Simulation summary

Rb4KNaLi2Te4 in I-42m; WC; volume: 36.0 Å³ per atom
C2H12Tl2N2 in P21/c; r2SCAN+D3(BJ); volume: 10.8 Å³ per atom
AlCoPtRh in Pmmm, parallel spin configuration; LDA (remark: doubtful); volume: 12.7 Å³ per atom
CrAl12 in Im-3; vdW-DF3-opt2; volume: 16.3 Å³ per atom
orthorhombic beryllium silicon nitride, (010) in-plane biaxial strain of -1.5%; PBEsol; volume: 8.2 Å³ per atom [experiment: unstrained BeSiN2 (Pna21): volume 8.36 Å³/atom (diffraction)]
CoGeSr₂ in R3m, +2% strain applied along the [0001] axis; PBEsol; volume: 30.4 Å³ per atom
PdAl2 in Fm-3m, at 8 GPa; HSE06; volume: 16.1 Å³ per atom
Al5NAs2Bi2 in R3m; HSE06; volume: 23.5 Å³ per atom
PtTa₆V₂ in Immm; r2SCAN; volume: 16.7 Å³ per atom
Mn6Si in R-3m; HSE06 (remark: doubtful: the run may have ended in a false, metastable or unconverged electronic or spin state); volume: 16.2 Å³ per atom
zirconium tin carbide MAX phase; r2SCAN; volume: 18.1 Å³ per atom
Ag₆Au in R3̄m, at a pressure of 10 GPa; PET-OMat-S (machine-learned potential); volume: 16.5 Å³ per atom
Cu₂HgS₄Si in I4̄2m; PBEsol; volume: 18.8 Å³ per atom
Cu₂GeHgSe₃Te in Aem2; PBEsol; volume: 24.0 Å³ per atom
HfReSe₃Te in Pm; rVV10; volume: 24.1 Å³ per atom
Bi₃SeTe₅Tl₃ in Cm; PBEsol; volume: 33.4 Å³ per atom